Within DFT (PBEsol), Ca₃BaH₄N₄ (I4mm) is found to have a volume of 12.9 Å³ per atom.
Zn₄CdSe₄Te (R3m) (+0.8% (112̄0) biaxial strain) was studied in SevenNet-l3i5 (machine-learned potential), where its volume equals 26.1 Å³ per atom.
Within SCAN, CoV (Pm3̄m) is found to have a volume of 12.1 Å³ per atom.
Within r2SCAN meta-GGA, VMoWS4 (Cm) (remark: not the ground state) is found to have a volume of 16.5 Å³ per atom.
Within rMS-RPBEl, TlCdRhBr6 (P312) is found to have a volume of 35.8 Å³ per atom.
Ag2Al2SeS3 (C2) was studied in HSE06 hybrid DFT, where its volume equals 22.2 Å³ per atom.
TiW2N3 (Cm) was studied in r2SCAN meta-GGA, where its volume equals 9.9 Å³ per atom.
BiSr₂Br (R3̄m) was studied in r2SCAN+D3(BJ)-ATM, where its volume equals 37.2 Å³ per atom.
Within HSE06 hybrid DFT, IrCdRbBrCl₅ (P1) is found to have a volume of 31.1 Å³ per atom.
AlSiCN (P3m1) (-3% (112̄0) biaxial strain) was studied in DFT (PBEsol), where its volume equals 10.0 Å³ per atom.
EuZnSi (P63/mmc) was studied in MACE-MPA-0 (machine-learned potential), where its volume equals 22.1 Å³ per atom. In experiments on it, the volume is 23.02 Å³/atom (diffraction).
SnSi₂Ge₃ (Cm) was studied in PET-OMAD-S (machine-learned potential), where its volume equals 23.4 Å³ per atom.
AgHg2InTe4 (I-42m) was studied in DFT (PBEsol), where its volume equals 33.7 Å³ per atom.
Zn₂CdSTe₂ (I4̄m2) ([001] axis strained uniaxially by -1.5%) was studied in vdW-DF-C09, where its volume equals 26.5 Å³ per atom.
Within PET-MAD-S 1.6 (machine-learned potential), Pb4Cd2Se5Te (P-3m1) (+1.5% biaxial strain in the (0001) plane) is found to have a volume of 28.6 Å³ per atom.
Within OFR2, GaZn₂YMg (I4̄m2) is found to have a volume of 18.7 Å³ per atom.
Within GFN1-xTB (tight binding), Sn4SiGe5 (R3m) (at 0.5 GPa) is found to have a volume of 27.4 Å³ per atom.
Within r2SCAN+D3(BJ), SnPtS2Se2 (P-3m1) is found to have a volume of 22.5 Å³ per atom.
Within DFT (PBEsol), Zn₂Hg₂CdTe₅ (I4̄m2) is found to have a volume of 31.7 Å³ per atom.
CaSrO₂ (P4/mmm) was studied in MS-B86bl, where its volume equals 16.2 Å³ per atom.
BeZnSi2Sb2P2 (C2) was studied in BLYP, where its volume equals 23.2 Å³ per atom.
Within HSE06+D3(BJ), HfTe₂ (P6₃mc) (at 3 gigapascals) is found to have a volume of 26.7 Å³ per atom.
Within DFT (PBEsol), ZnPd₄La (F4̄3m) is found to have a volume of 17.6 Å³ per atom.
ZnMgO₂ (Cmmm) was studied in r2SCAN meta-GGA, where its volume equals 12.3 Å³ per atom.